1. Ca2AsI (R-3m): r2SCAN+rVV10 volume 30 Å³/atom [experiment: volume 31.10 Å³/atom (diffraction)]
2. Al$_{32}$B (No. 221), no spin: r2SCAN meta-GGA volume 16 Å³/atom
3. Sr2Cd6Sn3 (P-62m): DFT (PBEsol) volume 26 Å³/atom
4. Cu3Au-type MnZn$_{3}$: r2SCAN meta-GGA volume 14 Å³/atom [experiment: volume 14.38 Å³/atom (diffraction)]
5. RbKMn$_{2}$Ga$_{4}$(PO$_{4}$)$_{6}$·4H$_{2}$O (No. 5): r2SCAN+U volume 12 Å³/atom
6. YBi7In8O24 (P1): r2SCANh volume 14 Å³/atom
7. La$_{3}$GaSi$_{3}$ (No. 44): r2SCAN meta-GGA volume 25 Å³/atom
8. UGeTe$_{4}$ (No. 36): r2SCAN+rVV10 volume 32 Å³/atom